Computed values

| Compound | Symmetry | System | Theory | Remark | Result | observed |
|---|---|---|---|---|---|---|
| wurtzite CdS | P63mc | +3% uniaxial strain along [11-20] | GGA-PBEsol | - | lowest optical phonon at the zone centre (negative if imaginary) 41.54 cm⁻¹ | - |
| TaNb2P3 | Cc | - | GGA-PBEsol | - | lattice constant a 4.692 Å; lattice constant b 14.07 Å; lattice constant c 6.110 Å; density 8.194 g/cm³; mean distance to the nearest neighbour 2.515 Å; β of the conventional cell 112.6 ° | - |
| Ta2MoReS8 | Cm | +2.4% biaxial strain parallel to (100), zero out-of-plane strain | r2SCAN+D3(BJ) | doubtful | density of states within about 0.4 eV of the Fermi level 0.223 states/eV per atom | - |
| Al4P3N | Amm2 | - | PBEsol+D3(BJ) | - | formation energy -0.55 eV/atom | - |
| zincblende AlP | - | pressure: 1.5 GPa | WC | - | theoretical band gap 1.41 eV | AlP (F-43m) at ambient pressure: band gap = 2.5 eV (4 K, excitonic edge of the indirect gap) |
| AlVSe4 | I-4 | +1.2% isotropic strain within the (001) plane | GGA-PBEsol | - | energy relative to the unstrained cell 0.447 meV/atom; mean in-plane stress, positive in tension 0.305 GPa | - |
| InGaAlN3 | Cm | -1% isotropic strain within the (001) plane | GGA-PBEsol | - | volume 12.2 Å³/atom | - |
| ordered In0.25Ga0.75P | P-4m2 | - | GGA-PBEsol | without LO-TO splitting | highest zone-center phonon 368 cm-1 | - |
| YHfC2 | R-3m | - | GGA-PBEsol | - | elastic Debye temperature 501.1 K | - |
| GeSi5 | I-4m2 | - | GGA-PBE | - | theoretical band gap 0.57 eV | - |
| ordered AlP0.2As0.8 | R3m | -0.5% isotropic strain within the (0001) plane | GGA-PBEsol | - | lowest optical phonon at the zone centre (negative if imaginary) 51.30 cm⁻¹; mean electronic relative permittivity 9.257; long-wavelength refractive index (mean over directions) 3.042; birefringence (extraordinary less ordinary index) 0.004 | - |
| TiWCu2 | Pmm2 | on the lattice of TiTaCu2 | RPBE | - | density of states within about 0.2 eV of the Fermi level 0.851 states/eV per atom; mean Fermi velocity 3.563 10⁵ m/s | - |
| MgAl5 | P2/m | - | LDA (VWN) | doubtful: the k-mesh, or the interpolation on it, may be too coarse | density of states within about 0.2 eV of the Fermi level 0.398 states/eV per atom | - |
| Y3Sc2InN6 | P2/m | under uniaxial strain of -0.75% in the [100] direction | HSEsol | - | theoretical smallest direct gap 1.460 eV | - |
| Mg2SnS4 | Pnma | under uniaxial strain of +1.2% in the [010] direction | GGA-PBE | - | longest distance from Sn to its first shell of neighbours 2.432 Å; mean transverse strain -0.301 % | - |
| Mg2RuO4 | Cmce | - | GGA-PBEsol | - | density 4.657 g/cm³; mean distance to the nearest neighbour 1.934 Å; lattice constant a 11.16 Å; lattice constant b 5.225 Å; lattice constant c 5.225 Å; mean distance from the Mg site to its 7 nearest neighbours 2.371 Å | - |